Crystal & Space group & Case & measured & Functional & Remark & Result \\
\hline
Zr5Fe & C2/m & - & - & r²SCAN & - & DOS within ~0.2 eV of E$_{F}$ 1.062 states/eV per atom \\
AgGaP2Se6 & P-31c & -0.5% biaxial strain in the (0001) plane & unstrained AgGaP2Se6 (β, trigonal): band gap 1.91 eV & r2SCANh & - & computed E$_{g}$ 1.51 eV \\
AlFeCo$_{2}$ & Fm$\bar{3}$m & (110) plane strained biaxially by +2.4%, remaining dimensions unchanged & CoFe0.5Al0.5 (Pm-3m): ordered moment 2.68 μB (film, 10 nm, for Fe, 300 K, XMCD sum rules) & HSE & - & DOS within ~0.2 eV of E$_{F}$ 0.464 states/eV per atom; spin polarisation near the Fermi level -40.97 %; maximum local spin moment 3.184 μ_B \\
TaCr$_{3}$Cu$_{2}$S$_{8}$ & R$\bar{3}$m & ferromagnetic alignment & - & r²SCAN & - & computed E$_{g}$ 0.00 eV \\
ReVMo$_{2}$S$_{8}$ & Imm2 & - & - & HSE06+D3(BJ) & - & mean atomic volume 16.3 A^3/atom \\
Ag2FeCuSb2O8 & P-4 & - & - & GGA-PBEsol & without LO-TO splitting & highest phonon wavenumber at q = 0 (without LO–TO splitting) 660 cm-1 \\
Al$_{5}$Cu$_{2}$Ni$_{2}$Rh & P4mm & (001) in-plane biaxial strain of -0.5% & - & AM05 & - & DOS within ~0.2 eV of E$_{F}$ 0.342 states/eV per atom \\
Ir$_{6}$Hf$_{3}$LuY$_{2}$ & Immm & - & - & MACE-MPA-0 (machine-learned potential) & without LO-TO splitting & highest phonon wavenumber at q = 0 (without LO–TO splitting) 197 cm-1 \\
UNCl (uranium nitride chloride) & P4/nmm & under uniaxial strain of +3% in the [001] direction, other dimensions fixed & - & HSE & - & magnetization M 0.67 μ_B/atom \\
MoTa$_{7}$ & I4/mmm & (001) in-plane biaxial strain of +1.5% & - & GGA-PBEsol & - & mean atomic volume 17.5 A^3/atom \\
R-diniobium pentoxide & - & (100) in-plane biaxial strain of +0.75% & Nb2O5 (α): electron mass 4 m_e (oxygen-deficient, n-type, Seebeck effect) & HSE & - & electron effective mass 0.70 m₀ \\
pyrite-type GeN$_{2}$ & - & - & - & GGA-PBEsol & - & electron effective mass 0.51 m₀ \\
NaCl-type indium monoantimonide & - & - & - & WC & - & DOS within ~0.2 eV of E$_{F}$ 0.641 states/eV per atom; average band velocity magnitude at E$_{F}$ 9.990 10⁵ m/s \\
Mn$_{2}$Zr$_{2}$CSn$_{2}$ & I4/mmm & at the lattice parameters of Mn$_{2}$Zr$_{2}$CGe$_{2}$ & - & HSE & - & computed E$_{g}$ 0.00 eV \\
In$_{2}$CuCoNi$_{2}$ & P3m1 & (0001) in-plane biaxial strain of -3% & - & TM & - & computed E$_{g}$ 0.00 eV \\
HgLi$_{2}$SiS$_{2}$Se$_{2}$ & Fmm2 & - & - & HSE & - & computed E$_{g}$ 2.30 eV \\
tetragonal Ti2SiPTe2 & P-4m2 & - & - & DFT-LDA & - & mean atomic volume 19.3 A^3/atom \\
Co2Al3 & P-3m1 & - & - & RPA@r2SCAN & - & ΔE$_{f}$ -0.36 eV/atom \\
SnCo$_{2}$Pd$_{5}$ & I4/mmm & - & - & MS-B86bl & - & computed E$_{g}$ 0.00 eV \\
ZnLi$_{3}$Ir$_{8}$Ge$_{4}$ & I4/mmm & - & - & r²SCAN & - & c$_{33}$ 327.6 GPa; c$_{44}$ 71.75 GPa; ν (Hill average) 0.303; polycrystalline longitudinal sound velocity 4.629 km/s; transverse wave speed c$_{T}$ in a polycrystalline solid 2.460 km/s; θ$_{D}$ from the mean sound velocity 346.4 K \\
AlGa$_{6}$La & P4/mmm & uniaxially strained by +3% along [110] & - & r²SCAN & doubtful & E$_{strained}$ − E$_{unstrained}$ -0.235 meV/atom \\
Cu$_{15}$Ni & P$\bar{6}$m2 & - & - & SevenNet-0 (machine-learned potential) & - & G$_{VRH}$ 40.91 GPa; Young's modulus (Voigt–Reuss–Hill average) 112.0 GPa; c$_{11}$ 192.9 GPa; c$_{12}$ 116.6 GPa; c$_{13}$ 108.7 GPa; c$_{33}$ 230.0 GPa \\
WTi2Al3 & Amm2 & - & - & PET-OMat-S (machine-learned potential) & - & lowest ω$_{opt}$(Γ) (< 0 if imaginary) 137.6 cm-1 \\
LuAlH4F2 & I4/mmm & - & - & HSE06+BSE & doubtful & exciton binding energy (lowest direct state) 1.459 eV; lowest optically allowed excitonic transition energy 3.362 eV; BSE refractive index at 589 nm 1.826 \\